Calculated properties

With PET-OMat-S+D3(BJ) (machine-learned potential), we obtain for monoclinic Ga3PAsSb (Cm, no. 8) a Hill shear modulus of 37.09 GPa, an aggregate Young's modulus Y (VRH) of 93.10 GPa, a νH of 0.255, a calculated Vickers hardness (empirical relation) of 5.601 GPa, a polycrystalline longitudinal sound velocity of 4.709 km s⁻¹ and a vt (polycrystal) of 2.700 km s⁻¹. With GLLB-SC, we obtain for CdZnS2 (P3m1) (+2% uniaxial strain along [0001], other dimensions held) a calculated band gap of 2.58 eV. With PBE0@PBE, we obtain for trigonal Cd3MgZn2O6 (P31m, no. 157) (-0.5% uniaxial strain along [11-20]) a calculated band gap of 2.47 eV. With PBE, we obtain for monoclinic Cs2Ni2Cl3I3 (Cm, no. 8) (spins alternating (001) planes) a largest local magnetic moment (spin contribution) of 1.340 Bohr magnetons and a total energy minus that of the run with ferromagnetic starting moments of -4.79 meV per Ni atom. Calculations on cubic AuLiZn2 (Fm-3m, no. 225) with PBE yield a N(E) within ~0.2 eV of EF of 0.258 states/eV per atom, a Fermi velocity averaged over the Fermi surface of 12.49 10⁵ m/s, a Hill shear modulus of 23.94 GPa, an aggregate Young's modulus Y (VRH) of 65.54 GPa, an elastic stiffness constant C11 of 88.81 GPa and an elastic stiffness constant C12 of 80.64 GPa. Calculations on a two-dimensional (2D) nanosheet of VHf2S6 with revPBE yield a vacuum work function of 5.91 eV. Calculations on trigonal Sn4S5Se3 (P3m1, no. 156) (-1.5% biaxial strain in the (0001) plane) with PBE+D3(BJ) yield a strain along the (0001) plane normal of 1.176 %. Calculations on orthorhombic Cu6GaSi (Pmm2, no. 25) with PET-OMAD-S (machine-learned potential) (remark: without LO-TO splitting) yield a highest Γ-point phonon frequency of 283 1/cm. With PBEsol, we obtain for trigonal CdHgTe2 (P3m1, no. 156) a lowest optical-branch frequency at the BZ center (negative for an imaginary mode) of 22.49 1/cm. Calculations on Mg2Ti3O8 (P63mc) (+1.5% uniaxial strain along [0001]) with SevenNet-l3i5 (machine-learned potential) yield an elastic strain energy of 1.050 meV atom⁻¹ and a σ_uniaxial (tensile > 0) of 2.014 GPa. With PBEsol, we obtain for hexagonal WNbS4 (P-6m2, no. 187) (+1% biaxial strain in the (0001) plane) a N(E) within ~0.2 eV of EF of 0.430 states/eV per atom. With PET-OMat-S+D3(BJ) (machine-learned potential), we obtain for hexagonal Ti3Si3N8 (P-6, no. 174) a lowest optical-branch frequency at the BZ center (negative for an imaginary mode) of 87.27 1/cm. With PBEsol+D3, we obtain for tetragonal KO4I (I41/a, no. 88) a lowest optical-branch frequency at the BZ center (negative for an imaginary mode) of 70.60 1/cm. With PBEsol, we obtain for ScGaAl2N4 (P-42m) an elastic stiffness constant C13 of 151.3 GPa, an elastic stiffness constant C33 of 243.8 GPa, an elastic stiffness constant C44 of 109.5 GPa, a νH of 0.313, a polycrystalline longitudinal sound velocity of 8.389 km s⁻¹ and a vt (polycrystal) of 4.376 km s⁻¹. Calculations on Gd3PtAu2In (Pnma) with PBE+U yield a cell parameter a of 16.51 Å, a lattice constant b of 4.591 Å and a c lattice constant of 8.832 Å. Calculations on orthorhombic InGa3AlAs5 (Imm2, no. 44) with SevenNet-0 (machine-learned potential) yield a Hill shear modulus of 24.31 GPa, an aggregate Young's modulus Y (VRH) of 63.55 GPa, a νH of 0.307, a calculated Vickers hardness (empirical relation) of 3.671 GPa, a polycrystalline longitudinal sound velocity of 4.242 km s⁻¹ and a vt (polycrystal) of 2.239 km s⁻¹. With PET-OMat-S (machine-learned potential), we obtain for rhombohedral TaNbCN (R3m, no. 160) (+3% biaxial strain in the (11-20) plane) an elastic strain energy of 31.03 meV atom⁻¹ and a mean biaxial stress (tension positive) of 13.92 GPa. Calculations on monoclinic HfTi7Si7Ge (Pm, no. 6) (at 4.5 GPa) with MS2 yield a calculated band gap of 0.00 eV. With PBEsol, we obtain for CuAu-ordered Ga2PAs (-0.5% uniaxial strain along [001]) an average transverse strain of 0.152 %. With revPBE, we obtain for HfTiO4 (I-4m2) (-1.6% biaxial strain in the (001) plane) an atomic volume of 13.1 Å³ per atom. Calculations on cubic yttrium trihydride (YH3) (Fm-3m, no. 225) (+2.4% biaxial strain in the (001) plane) with PET-OMat-S (machine-learned potential) yield an elastic strain energy of 1.888 meV atom⁻¹ and a mean biaxial stress (tension positive) of 1.570 GPa. With PBEsol, we obtain for orthorhombic titanium monosilicide (TiSi) (Cmmm, no. 65) (remark: without LO-TO splitting) a highest Γ-point phonon frequency of 365 1/cm. Calculations on tetragonal yttrium palladium borocarbide (YPd2B2C) (I4/mmm, no. 139) with PBE yield a calculated band gap of 0.00 eV. Measurements on it find a band gap of 0 eV (a metal, no gap). With PBEsol, we obtain for monoclinic ScGaO3 (Cm, no. 8) (remark: without LO-TO splitting) a highest Γ-point phonon frequency of 730 1/cm. With PBE, we obtain for cubic PtMg2 (Fm-3m, no. 225) a formation energy from the elements of -0.61 eV atom⁻¹. As measured, PtMg2 (I4/mcm) has a formation enthalpy of -195.6 kJ/mol (powder, 298 K, solution calorimetry in tin). Calculations on MgZn4O5 (R3m) (+0.5% biaxial strain in the (0001) plane) with PBEsol0 yield a calculated band gap of 3.30 eV. Measurements on Zn0.8Mg0.2O (alloy, wurtzite, P63mc) find an optical gap of 3.75 eV (film, 300 K, nominal composition, Mg fraction 0.1725 by EDX, Tauc plot of absorption). With SCAN, we obtain for cubic RhAgCd2 (Fm-3m, no. 225) a calculated band gap of 0.00 eV. With PBE, we obtain for K3RbSeTe4 (Imm2) a cell parameter a of 10.30 Å, a lattice constant b of 10.37 Å, a c lattice constant of 14.63 Å, a crystal density of 3.367 g/cm3, an avg. NN distance rNN of 3.084 Å and a minimum first-shell distance around Rb of 3.535 Å. Calculations on a two-dimensional (2D) nanosheet of Ge2SSe with optB88-vdW yield an IP of 4.89 eV. With PBEsol, we obtain for Ga4P3As (Cm) a Hill shear modulus of 50.55 GPa and an aggregate Young's modulus Y (VRH) of 125.5 GPa. With PBEsol, we obtain for trigonal FeMo2 (P-3m1, no. 164) (P-3m1 order with 42% unlike pairs) a N(E) within ~0.4 eV of EF of 0.900 states/eV per atom, a spin polarisation of the electronic states near the Fermi level of 9.78 %, a largest local magnetic moment (spin contribution) of 2.092 Bohr magnetons and an energy per atom referenced to the P-3m1-ordered phase with 50% unlike pairs of -8.189 meV atom⁻¹. Calculations on monoclinic PbHfH6 (C2/m, no. 12) with LDA yield a N(E) within ~0.2 eV of EF of 0.103 states/eV per atom.